First-principles data

GaAlAsSb in P3m1, No. 156, cadmium incorporated on the gallium sublattice (site 1 of 4), 1 in 12 by DFT-PBEsol => lattice constant a 4.157 angstrom, unit cell dimension c 27.65 angstrom, average nearest-neighbor distance at the 4-coordinate dopant site 2.683 angstrom, volumetric strain based on volume per atom 0.486 %
GaIn5N6 in P3m1, No. 156 by DFT-PBE => lattice constant a 3.524 angstrom, unit cell dimension c 17.17 angstrom
niobium phosphide in P-6m2, No. 187, under +1.5% of biaxial strain in the (0001) plane by DFT-PBEsol => lattice constant a 3.340 angstrom, unit cell dimension c 3.283 angstrom
GaAlO3 in R32 by DFT-PBEsol => lattice constant a 4.891 angstrom, unit cell dimension c 13.23 angstrom, calculated density 5.262 g/cm³, average nearest-neighbor distance 1.896 angstrom, average distance from Al to its 6 nearest neighbors 1.927 angstrom
ordered ZnSe0.5Te0.5 in P3m1, No. 156 by DFT-PBEsol => lattice constant a 4.132 angstrom, unit cell dimension c 6.794 angstrom, calculated density 5.577 g/cm³, average nearest-neighbor distance 2.489 angstrom, shortest interatomic distance d_min 2.438 angstrom
MgO in Fm-3m, F substituting for O, 1 in 16 by DFT-PBEsol => lattice constant a 4.258 angstrom, average nearest-neighbor distance at the 6-coordinate dopant site 2.219 angstrom, volumetric strain based on volume per atom 3.459 %
B8N7P in Pm, No. 6 by DFT-PBEsol => lattice constant a 4.591 angstrom, lattice parameter b 2.634 angstrom, unit cell dimension c 8.794 angstrom, β (conventional cell) 100.1 °
Hf2CN in Pmmn, No. 59 by DFT-PBE => lattice constant a 3.252 angstrom, lattice parameter b 4.580 angstrom, unit cell dimension c 6.512 angstrom, calculated density 13.12 g/cm³, average nearest-neighbor distance 2.275 angstrom, shortest interatomic distance d_min 2.259 angstrom
ordered InSb0.5As0.5 in Cm, No. 8 by DFT-PBEsol => lattice constant a 7.706 angstrom, lattice parameter b 13.38 angstrom, unit cell dimension c 7.701 angstrom, calculated density 5.665 g/cm³, average nearest-neighbor distance 2.683 angstrom, β (conventional cell) 109.2 °
MgGePAs in R3m, No. 160 by DFT-PBEsol => lattice constant a 4.018 angstrom, unit cell dimension c 20.32 angstrom, calculated density 3.557 g/cm³, average nearest-neighbor distance 2.423 angstrom, shortest interatomic distance d_min 2.349 angstrom
HfZrTiN3 in P3m1, V substituting for Hf, 1 in 4 by DFT-PBEsol => lattice constant a 3.115 angstrom, unit cell dimension c 7.606 angstrom, average nearest-neighbor distance at the 6-coordinate dopant site 2.180 angstrom, volumetric strain based on volume per atom -1.902 %
fluorite-type cobalt disilicide in Fm-3m, No. 225 by DFT-PBE => lattice constant a 5.358 angstrom, calculated density 4.971 g/cm³, average nearest-neighbor distance 2.320 angstrom, shortest interatomic distance d_min 2.320 angstrom; vs measured: a = 5.364 Å (cubic), density = 4.9 g/cm³ (cubic, 298 K)
B2 nickel monoaluminide by DFT-PBEsol => lattice constant a 2.862 angstrom, calculated density 6.069 g/cm³, average nearest-neighbor distance 2.479 angstrom, average distance from Ni to its 8 nearest neighbors 2.479 angstrom; vs measured: a = 2.887 Å (B2), density = 5.86 g/cm³
cadmium oxide in P42/mnm, No. 136, nitrogen incorporated on the oxygen sublattice, 1 in 16 by DFT-PBE => lattice constant a 6.202 angstrom, unit cell dimension c 3.697 angstrom, average nearest-neighbor distance at the 4-coordinate dopant site 2.210 angstrom, volumetric strain based on volume per atom -0.222 %
wurtzite GaN in P63mc, O substituting for N, under +2% of biaxial strain in the (0001) plane, 12.5% O by DFT-PBEsol => lattice constant a 3.245 angstrom, unit cell dimension c 5.202 angstrom, average nearest-neighbor distance at the 4-coordinate dopant site 2.024 angstrom, volumetric strain based on volume per atom 1.286 %
AlGaZnO4 in Imma, No. 74, antimony incorporated on the zinc sublattice, 1 in 4 by DFT-r2SCAN => lattice constant a 5.755 angstrom, lattice parameter b 5.971 angstrom, unit cell dimension c 8.461 angstrom, average nearest-neighbor distance at the 4-coordinate dopant site 2.194 angstrom, volumetric strain based on volume per atom 5.234 %
Na2PtH4 in I4/mmm, No. 139 by DFT-PBEsol => lattice constant a 5.189 angstrom, unit cell dimension c 6.646 angstrom, calculated density 4.548 g/cm³, average nearest-neighbor distance 1.887 angstrom, average distance from Na to its 8 nearest neighbors 2.482 angstrom; vs measured: a = 5.27, c = 6.8 Å (diffraction)
YAl3N4 in P3m1, No. 156, carbon incorporated on the nitrogen sublattice (site 2 of 4), 1 in 16 by DFT-PBE => lattice constant a 3.295 angstrom, unit cell dimension c 10.64 angstrom, average nearest-neighbor distance at the 4-coordinate dopant site 2.005 angstrom, volumetric strain based on volume per atom 1.147 %
CdZn5O6 in P3m1, No. 156, phosphorus incorporated on the oxygen sublattice (site 4 of 6), 16.7% P by DFT-PBE => lattice constant a 3.352 angstrom, unit cell dimension c 17.39 angstrom, average nearest-neighbor distance at the 4-coordinate dopant site 2.359 angstrom, volumetric strain based on volume per atom 8.408 %
CdZn6O7 in C2/m, N substituting for O (site 1 of 4), 7.14% N by DFT-PBE => lattice constant a 10.30 angstrom, lattice parameter b 3.087 angstrom, unit cell dimension c 9.446 angstrom, average nearest-neighbor distance at the 6-coordinate dopant site 2.201 angstrom, volumetric strain based on volume per atom 0.091 %
K3TaO8 in I-42m, No. 121 by DFT-r2SCAN => lattice constant a 6.812 angstrom, unit cell dimension c 7.767 angstrom; vs measured: a = 6.79, c = 7.9 Å (K3CrO8 type)
ordered Zn0.25Cd0.75O in P-43m, No. 215 by DFT-r2SCAN => lattice constant a 4.954 angstrom
In2AlAs3 in P3m1, No. 156, selenium incorporated on the arsenic sublattice (site 5 of 6), 1 in 24 by DFT-r2SCAN => lattice constant a 4.225 angstrom, unit cell dimension c 20.79 angstrom, average nearest-neighbor distance at the 4-coordinate dopant site 2.737 angstrom, volumetric strain based on volume per atom 0.882 %
CdMgSSe in R3m, No. 160 by DFT-PBEsol => lattice constant a 4.153 angstrom, unit cell dimension c 20.36 angstrom, calculated density 4.059 g/cm³, average nearest-neighbor distance 2.520 angstrom, shortest interatomic distance d_min 2.490 angstrom
YRu3AlSi in P-6m2, Ti substituting for Y, 1 in 6 by DFT-PBEsol => lattice constant a 5.450 angstrom, unit cell dimension c 3.725 angstrom, average nearest-neighbor distance at the 20-coordinate dopant site 3.245 angstrom, volumetric strain based on volume per atom -1.003 %
ZrWS4 in Pc, No. 7, antimony incorporated on the sulfur sublattice (next to 5 S, 2 W and 2 Zr), 12.5% Sb by DFT-r2SCAN => lattice constant a 6.154 angstrom, lattice parameter b 6.334 angstrom, unit cell dimension c 6.500 angstrom, average nearest-neighbor distance at the 9-coordinate dopant site 3.039 angstrom, volumetric strain based on volume per atom 6.675 %
CdZnSnO4 in Pmc21, No. 26, nitrogen incorporated on the oxygen sublattice (site 1 of 4), 12.5% N by DFT-PBE => lattice constant a 3.288 angstrom, lattice parameter b 5.307 angstrom, unit cell dimension c 10.99 angstrom, average nearest-neighbor distance at the 3-coordinate dopant site 2.170 angstrom, volumetric strain based on volume per atom 1.709 %
ScAg2 in I4/mmm by DFT-PBE => lattice constant a 3.566 angstrom, unit cell dimension c 8.977 angstrom; vs measured: a = 3.519, c = 8.992 Å (MoSi2 type)
In4Te2SeS in P3m1, No. 156, bromine incorporated on the selenium sublattice, 1 in 4 by PBE+D3(BJ) => lattice constant a 4.158 angstrom, unit cell dimension c 16.73 angstrom, average nearest-neighbor distance at the 3-coordinate dopant site 2.865 angstrom, volumetric strain based on volume per atom 0.816 %
Sb4AsPS4 in Cm, No. 8 by DFT-PBEsol => lattice constant a 10.51 angstrom, lattice parameter b 3.926 angstrom, unit cell dimension c 12.11 angstrom, calculated density 5.256 g/cm³, average nearest-neighbor distance 2.462 angstrom, β (conventional cell) 114.2 °
ZrReSi in P31m, No. 157, hafnium incorporated on the zirconium sublattice, 1 in 9 by DFT-r2SCAN => lattice constant a 6.971 angstrom, unit cell dimension c 3.415 angstrom, average nearest-neighbor distance at the 11-coordinate dopant site 2.862 angstrom, volumetric strain based on volume per atom -0.251 %
TiSiC2 in P3m1 by DFT-PBEsol => lattice constant a 3.183 angstrom, unit cell dimension c 15.84 angstrom